Calculated properties

| Compound | Symmetry | Theory | Result | experimental value |
|---|---|---|---|---|
| Ga2SiSe | I-42d | derived from a search for surface states (r2SCAN) | semi-local surface gap normalised to the bulk value, Eg,surf/Eg,bulk 81 % | - |
| strontium zirconium oxide SrZrO₃ | Pnma, no. 62 | HSE06 | calculated band gap 5.33 eV | - |
| TaAl3 | Pm-3m | r2SCAN | average volume per atom 15.7 Å^3/atom | TaAl3 (I4/mmm): volume = 15.75 Å³/atom (293 K, diffraction) |
| Cu2ZnSnTe2Se2 | C2 | HSE06 | calculated min. direct gap 0.60 eV; calculated band gap including spin-orbit coupling 0.46 eV | - |